WC run on WMn2Ga (Fm-3m, No. 225) finished: net magnetization = 0.2 μB/atom
optB86b-vdW run on BaNi2Al2 (C2/m, No. 12) finished: density of states N(E) averaged over approximately E_F ± 0.2 eV = 0.633 states/eV per atom
GGA-PBEsol run on HfPtAgCu (I-4m2, No. 119) (remark: without LO-TO splitting) finished: highest phonon wavenumber at q = 0 (without LO–TO splitting) = 176 cm^-1
PET-OMat-S (machine-learned potential) run on SrAuZn2Si (Fmm2) finished: average volume per atom = 20 Å^3/atom
r²SCAN run on BeCd5S4Se2 (Cm, No. 8) finished: crystallographic density D_x = 4.857 g/cm^3, average nearest-neighbour interatomic distance = 2.434 angstrom, length of lattice vector a = 15.24 angstrom, unit cell dimension b = 4.056 angstrom, c = 9.835 angstrom, ∠(a, c) of the conventional cell = 105.4 degrees
GGA-PBEsol run on Ti2RhPtZn2 (P-6m2, No. 187) finished: average volume per atom = 14 Å^3/atom
SOGGA run on Ba2SbBr (P4/mmm, No. 123) finished: lowest optical-branch frequency at the BZ center (negative for an imaginary mode) = 33.57 cm^-1
PBEsol+SOC run on BaCo2Sb2 (Fmmm, No. 69) finished: net magnetization = 0.3 μB/atom
r²SCAN run on K2SrMgBi2 (P-4m2, No. 115) finished: heat of formation = -0.7 eV atom⁻¹
GGA-PBEsol run on WRuRhPt (Pmmm, No. 47) finished: density of states N(E) averaged over approximately E_F ± 0.2 eV = 0.807 states/eV per atom, Fermi-surface average of v_F = 3.814 10⁵ m/s, G_H = 181.1 GPa, Hill Young's modulus E_H = 459.0 GPa, Drude plasma energy ħω_p averaged over directions = 5.311 eV, orientationally averaged ρλ figure of merit = 8.460 10⁻¹⁶ Ω m²
PET-MAD-S 1.6 (machine-learned potential) run on Cs2Li4AsSb (Pmm2, No. 25) (remark: doubtful) finished: average lattice thermal conductivity at 300 K = 0.893 W/(m K), lattice thermal conductivity (κ_xx + κ_yy + κ_zz)/3 at 300 K with one isotope per element = 0.905 W/(m K)
GGA-PBEsol run on BaIn2O4 (Fd-3m, No. 227), 4.5 GPa finished: static k value = 10
PBEsol+D3 run on SrMgO2 (P3_121, No. 152) finished: heat of formation = -2.9 eV atom⁻¹
GGA-PBEsol run on LiNaMoS4 (I-4) finished: heat of formation = -0.7 eV atom⁻¹
MACE-MPA-0 (machine-learned potential) run on PtNiCuAl3 (P4mm) finished: bulk elastic modulus = 166 GPa
GGA-PBEsol run on Fr2ZnCdI6 (P-3m1) finished: average volume per atom = 40 Å^3/atom
GGA-PBEsol run on Ti2TaMoC4 (P2/m) finished: mean distance between the molybdenum site and the 6 closest atoms = 2.177 angstrom
HSE run on Ag2In2SSe3 (C2) finished: length of lattice vector a = 13.18 angstrom, unit cell dimension b = 6.131 angstrom, c = 6.076 angstrom, crystallographic density D_x = 5.421 g/cm^3, average nearest-neighbour interatomic distance = 2.550 angstrom, ∠(a, c) of the conventional cell = 117.0 degrees
PET-OMat-S (machine-learned potential) run on orthorhombic OsB2 (Pmmn, No. 59), (001) in-plane biaxial strain of -2% finished: average volume per atom = 9 Å^3/atom; vs lab value: unstrained OsB2 (Pmmn): volume = 9.14 Å³/atom (diffraction)
r2SCAN+rVV10 run on TiSnSeTe3 (P3m1, No. 156) finished: heat of formation = -0.4 eV atom⁻¹
r²SCAN run on Fe3MoAl2 (P3m1, No. 156) finished: net magnetization = 1.1 μB/atom
DFT-LDA run on Mg6SSe2Te3 (Pm, No. 6), (100) in-plane biaxial strain of +1.2% finished: average volume per atom = 29 Å^3/atom
SG4 run on TiVGe (P4/nmm) finished: density of states N(E) averaged over approximately E_F ± 0.2 eV = 0.542 states/eV per atom
SevenNet-0 (machine-learned potential) run on Mg2Pd3Zn (P4/mmm, No. 123) (remark: doubtful: it relaxed to a cell whose proportions differ from the given one's by over 8%) finished: lowest optical-branch frequency at the BZ center (negative for an imaginary mode) = 74.63 cm^-1